Computed values

Within PBEsol, ordered In0.4Ga0.6As (C2, no. 5) is found to have a volume of 24.7 Å³ per atom.
Within MACE-MPA-0 (machine-learned potential), NaCrSe2 (R-3m) is found to have a volume of 21.3 Å³ per atom. Measurements on it find a volume of 20.50 Å³/atom (300 K, diffraction).
cubic InN was studied in PBE+D2, where its volume equals 15.5 Å³ per atom. In the lab, InN (P63mc) shows a volume of 15.39 Å³/atom (diffraction).
Within EAM (force field), Cu8Ag6PtNi (Pm, no. 6) is found to have a volume of 14.2 Å³ per atom.
NiPt2Co (Pmmm, no. 47) was studied in EAM (force field), where its volume equals 12.8 Å³ per atom.
Within PBEsol, MgZnCdO3 (Cm) is found to have a volume of 13.2 Å³ per atom.
Cu2As (P4/nmm) was studied in PBE, where its volume equals 14.5 Å³ per atom. In the lab, it shows a volume of 14.21 Å³/atom (diffraction).
Cd2SSe (P4/mmm) was studied in PET-OMAD-S (machine-learned potential), where its volume equals 21.1 Å³ per atom.
Within PBE+D3(BJ), SbGaSe2Te (R3m, no. 160) is found to have a volume of 25.1 Å³ per atom.
Ni4Pt6CoFe (I4/mmm, no. 139) was studied in MACE-MPA-0 (machine-learned potential), where its volume equals 13.6 Å³ per atom.
Hf3ZrS8 (P2/m) was studied in PBE+D3(BJ), where its volume equals 21.7 Å³ per atom.
Within PBEsol, pyrite-type SiP2 (Pa-3, no. 205) is found to have a volume of 15.4 Å³ per atom. Measurements on it find a volume of 15.36 Å³/atom (diffraction).